First-principles data

compound & space group & system & method & remark & result & measured \\
\hline
Fe2InSi & P4/mmm & spins alternating (100) planes & HSE06 hybrid DFT & doubtful: it includes the strain energy of another functional's geometry & relative energy vs. the run started from ferromagnetic order 42.23 meV per Fe atom & - \\
MgAlB$_4$ & P6/mmm & - & DFT (PBEsol) & - & ΔE$_f$ -0.16 eV/atom & - \\
MgCd3S3Se & Pmmm & +0.75% biaxial strain in the (100) plane & DFT (PBEsol) & - & cell volume per atom 20.1 Å^3/atom & - \\
TiRuSi & Pnma & - & PET-OMat-S (machine-learned potential) & - & cell volume per atom 14.6 Å^3/atom & TiRuSi (Ima2): volume = 14.16 Å³/atom (diffraction) \\
Ir$_3$Ni$_4$ & Imm2 & - & r2SCAN meta-GGA & - & electronic density of states near the Fermi level (within about 0.2 eV) 1.162 states/eV per atom; spin polarization around the Fermi energy -28.71 %; highest spin moment of any atom 0.865 μ_B & - \\
CrRu$_2$MgZn & Pmmn & (100) biaxial strain, ε = +2.25% & r2SCAN meta-GGA & - & cell volume per atom 14.4 Å^3/atom & - \\
Ti$_2$Ta$_3$V$_3$ & Immm & - & r2SCAN meta-GGA & - & cell volume per atom 16.1 Å^3/atom & - \\
Y$_3$CoAl$_3$Si$_2$ & P$\bar{6}$2m & - & r²SCAN+rVV10 & - & ΔE$_f$ -0.75 eV/atom & - \\
SiS$_2$ & P$\bar{3}$m1 & constrained to the SiSe$_2$ lattice & r²SCAN+D3(BJ) & - & mean distance to the closest neighbouring atom 2.375 Å; mean S-site bond distance (CN = 3) 2.375 Å & - \\
ZrNiSi$_3$ & Cmmm & - & DFT (PBEsol) & - & cell volume per atom 14.8 Å^3/atom & - \\
Li$_2$AlGaSe$_4$ & I$\bar{4}$ & - & r²SCAN0 & - & calculated energy band gap 4.57 eV & - \\
Cu$_2$SnSeS$_2$ & Cc & - & PET-OMAD-S (machine-learned potential) & - & cell volume per atom 20.5 Å^3/atom & - \\